Relaxed structures from a DFT study of B on Zr's site in ZrSiO4 (I41/amd)

They can include metastable forms and reference structures, such as a clean host or a free molecule. Learned potentials proposed many of the starting structures, and made any amorphous part.

A periodic cell (BO64Si16Zr15, charge +3), relaxed in r2SCAN with forces of up to 0.39 eV/Å left:
96
Lattice="6.6226 -6.6226 5.988 6.6226 6.6226 5.988 -6.6226 -6.6226 5.988" pbc="T T T"
O 1.186 -1.67 2.65
O -1.235 -1.637 2.681
Si -0.014 -1.614 3.749
Zr 3.296 1.677 3.745
O 3.359 -2.855 4.142
O 3.295 -0.399 4.104
O 0.011 -2.888 4.767
O 0.007 -0.419 4.827
Si 3.303 -1.605 5.15
Zr 0.022 -4.992 5.311
O 2.124 -4.965 5.672
O -4.525 -4.939 5.664
O -2.075 -4.948 5.674
O 4.573 -4.92 5.69
O 4.58 1.635 5.686
O 2.118 1.674 5.667
O 4.608 -1.497 6.235
O 5.927 -0.921 6.181
O 2.197 -1.667 6.312
Si -3.301 -4.948 6.738
Zr 0.038 -1.629 6.704
Si 3.333 1.669 6.749
Zr 6.606 5.113 6.749
Si 3.341 -4.946 6.757
O -0.013 -6.17 7.146
O 6.59 2.838 7.096
O 6.607 -6.042 7.152
O 0.035 -3.715 7.157
O 6.914 -3.572 7.215
B 7.684 -2.431 7.304
O -3.313 -6.163 7.806
O 3.339 -6.165 7.85
O -3.342 -3.718 7.827
O 3.33 -3.718 7.816
O 3.335 0.45 7.821
O 3.326 2.896 7.817
Zr -3.321 -8.269 8.182
Si 0.003 -4.947 8.208
Zr 3.275 -8.267 8.277
Si 6.661 -4.875 8.266
Zr 3.346 -1.635 8.291
O 7.797 -1.78 8.549
Si 6.624 2.161 8.499
O -1.251 -8.256 8.607
O 1.24 -1.601 8.623
O 1.183 -8.15 8.708
O -1.156 -1.606 8.652
O 5.281 -1.616 8.794
O 1.194 -4.99 9.318
O -1.22 -4.906 9.281
O 7.853 -4.939 9.343
O 5.413 -4.849 9.289
O 5.385 1.679 9.316
O 7.885 1.699 9.295
Si -0.068 -8.385 9.698
Zr 3.321 -4.97 9.742
Si 0.063 -1.574 9.72
Si 6.562 -1.647 9.709
Zr 3.262 1.644 9.735
Zr 9.995 1.678 9.751
O 3.265 -9.511 10.17
O 3.197 -2.9 10.193
O 9.968 -2.846 10.181
O 3.237 -0.427 10.183
O 9.928 -0.428 10.177
O 3.189 -7.075 10.26
O -0.028 -9.619 10.652
O -0.345 -7.081 10.842
O 0.018 -2.792 10.793
O 6.668 -2.85 10.804
O 0.027 -0.39 10.819
O 6.739 -0.411 10.75
Zr -0.025 -4.773 11.106
Zr 0.024 -11.537 11.173
Zr 6.622 -4.929 11.247
Si 3.276 -1.659 11.235
Si 3.237 -8.339 11.278
Si 9.934 -1.637 11.274
O 4.471 -4.973 11.641
O 1.963 -5.059 11.73
O 4.468 -8.293 12.339
O 2.063 -1.643 12.322
O 4.529 -1.645 12.265
O 11.172 -1.621 12.319
O 1.962 -8.503 12.382
O 8.722 -1.645 12.352
Si 3.255 -4.996 12.731
Zr 6.619 -1.647 12.704
O 6.617 -6.179 13.11
O 6.621 -3.728 13.156
O 3.27 -6.222 13.805
O 3.292 -3.764 13.791
Si 6.62 -4.975 14.197
Zr 3.471 -8.241 14.313
O 5.395 -5.04 15.259
O 7.841 -5.013 15.26

A periodic cell (BO64Si16Zr15, charge +1), relaxed in r2SCAN with forces of up to 0.32 eV/Å left:
96
Lattice="6.6226 -6.6226 5.988 6.6226 6.6226 5.988 -6.6226 -6.6226 5.988" pbc="T T T"
O -1.179 -1.772 2.666
O 1.273 -1.74 2.732
Zr 3.299 1.658 3.747
Si 0.016 -1.701 3.754
O 3.334 -0.416 4.204
O 3.48 -2.846 4.257
O -0.041 -0.478 4.829
O -0.021 -2.889 4.867
Zr -0.004 -4.993 5.242
Si 3.411 -1.602 5.292
O 2.086 -4.898 5.648
O -4.505 -4.994 5.659
O -2.08 -4.954 5.685
O 4.521 -4.998 5.652
O 4.56 1.612 5.66
O 2.101 1.654 5.678
O 2.177 -1.665 6.355
O 4.699 -1.398 6.364
Si 3.312 -4.935 6.718
Zr -0.02 -1.664 6.709
Si 3.331 1.64 6.738
Si -3.308 -4.963 6.752
Zr 6.666 4.945 6.768
O 0.062 -6.184 7.126
O 6.625 -3.859 7.121
O 6.657 2.739 7.119
O -0.032 -3.735 7.189
O 6.343 0.277 7.186
O 6.657 -6.313 7.253
B 5.578 -0.865 7.298
O -3.308 -6.19 7.825
O 3.291 -6.161 7.772
O -3.33 -3.75 7.837
O 3.361 -3.702 7.795
O 3.364 0.404 7.813
O 3.344 2.855 7.805
Zr 3.359 -8.282 8.166
Si 0.026 -4.986 8.219
Si 6.643 -5.004 8.225
Zr -3.255 -8.268 8.287
Zr 3.17 -1.669 8.336
Si 6.581 1.591 8.252
O 1.281 -8.354 8.547
O -1.209 -1.646 8.623
O 5.455 -1.485 8.55
O -1.144 -8.1 8.733
O 1.182 -1.655 8.665
O 7.99 -1.666 8.744
O -1.165 -5.086 9.332
O 5.417 -4.992 9.314
O 7.845 -4.994 9.343
O 1.25 -4.93 9.289
O 5.38 1.647 9.324
O 7.831 1.569 9.273
Si 0.127 -8.436 9.682
Zr 3.361 -4.961 9.708
Si 6.713 -1.652 9.678
Si -0.037 -1.639 9.749
Zr 3.272 1.671 9.749
Zr 9.975 1.656 9.735
O 3.411 -7.029 10.019
O 3.202 -9.477 10.125
O 3.346 -2.86 10.172
O 10.058 -2.893 10.189
O 3.321 -0.451 10.181
O 10.021 -0.432 10.187
O -0.024 -9.71 10.562
O 6.546 -2.88 10.729
O 0.622 -7.213 10.802
O -0.01 -2.897 10.784
O 0 -0.463 10.845
O 6.614 -0.45 10.775
Si 3.133 -8.187 11.093
Zr 6.617 -4.974 11.218
Zr 0.032 -4.916 11.172
Si 9.995 -1.661 11.239
Zr -0.002 -11.555 11.302
Si 3.341 -1.654 11.277
O 1.581 -7.848 11.734
O 2.082 -4.979 11.661
O 4.517 -4.974 11.655
O 8.733 -1.673 12.242
O 4.15 -8.272 12.335
O 2.117 -1.695 12.332
O 11.197 -1.675 12.324
O 4.557 -1.649 12.35
Si 3.306 -4.966 12.743
Zr 6.656 -1.663 12.695
O 6.62 -6.219 13.11
O 6.599 -3.761 13.146
O 3.254 -6.192 13.804
O 3.335 -3.741 13.825
Si 6.619 -5.007 14.213
Zr 3.312 -8.269 14.322
O 5.381 -5.083 15.246
O 7.872 -5.073 15.236
